Calculated properties

crystal, space group, system, experiment, method, remark, theoretical direct band gap [eV]
beta-germanium disulfide, "P21/c, No. 14", geometry optimized at the r²SCAN+rVV10 level, -, G0W0 from HSE06, -, 4.35
chalcopyrite zinc germanium phosphide, "I-42d, No. 122", -, "smallest direct gap 2.37 eV (chalcopyrite, 298 K)", AM05, -, 1.34
chalcopyrite AgFeSe2, -, r²SCAN-relaxed geometry, -, TASK, -, 1.33
Cd1 Na2 S4 Sn1, "C2, No. 5", geometry optimized at the r²SCAN+rVV10 level, -, r2SCANh, -, 3.01
Ag2 I3 O11 V1, "Pbca, No. 61", geometry optimized at the r²SCAN+rVV10 level, -, "G0W0 from r2SCAN, plus r2SCAN's shift by spin-orbit coupling", -, 2.41
Pb4Ga4GeS12, P-421c, on the r2SCAN structure, band gap 2.28 eV (optical absorption edge), DFT-HSE06, -, 3.25
tolbachite (copper(II) chloride), "C2/m, No. 12", -, -, DFT-PBE, -, 0.70
calomel (mercurous chloride), -, -, -, revPBE+D3, -, 3.06
Cu3 Li1 S4 Ti1, "P-43m, No. 215", -, -, DFT-r2SCAN, -, 2.12
ReCl3 (rhenium trichloride), "R-3m, No. 166", -, -, HSEsol, it relaxed far from the starting structure, 1.80
rock-salt AgBr, Fm-3m, -, "AgBr (phase not stated): smallest direct gap 4.44 eV (4.2 K, exciton peak plus binding energy, optical absorption)", DFT-HSE06, -, 3.68
Cs4Ge(P2Se6)2, Pca21, -, -, HSE06+D3, -, 2.17
K3GdF6, P21/c, -, -, B3LYP, -, 8.32
minium (red lead), -, -, -, RPBE, -, 1.18
MnPSe3 (manganese phosphorus triselenide), "R-3, No. 148", geometry optimized at the r²SCAN+rVV10 level, band gap 2.5 eV, r2SCAN0, -, 3.43
alpha-magnesium orthosilicate, -, r²SCAN-relaxed geometry, "band gap 8.7 eV (forsterite, 300 K, normal-incidence specular reflectance)", HSE06 with spin-orbit coupling, -, 6.69
cubic spinel cadmium indate, -, r²SCAN-relaxed geometry, -, mBJ, -, 3.06
alpha-vanadium pentoxide, "Pmmn, No. 59", -, "smallest direct gap 2.3 eV (powder, diffuse reflectance)", HSEsol, -, 3.92
Cu2CoSnS4 (copper cobalt tin sulfide), "I-42m, No. 121", -, -, r2SCAN0, -, 2.64
tetragonal thallium monosulfide, "I4/mcm, No. 140", -, "TlS (TlS II, α-NaFeO2 type, R-3m): optical gap 1.0 eV (298 K, high-pressure phase retained at ambient pressure, uncertainty 0.1 eV, optical absorption)", "HSE06, corrected for spin-orbit coupling", -, 1.40
Dy2S3, Pnma, -, band gap 1.77 eV (orthorhombic), B3LYP, 4f levels left out, 2.05
half-Heusler DyNiSb, -, r²SCAN-relaxed geometry, -, DFT-HSE06, 4f levels left out, 1.54
tetragonal potassium superoxide, "I4/mmm, No. 139", -, -, r2SCANh, -, 1.71
SrB6, Pm-3m, -, "band gap 1.0 eV (cubic hexaboride (CaB6 type), 20 K, ARPES)", PBE0, -, 1.08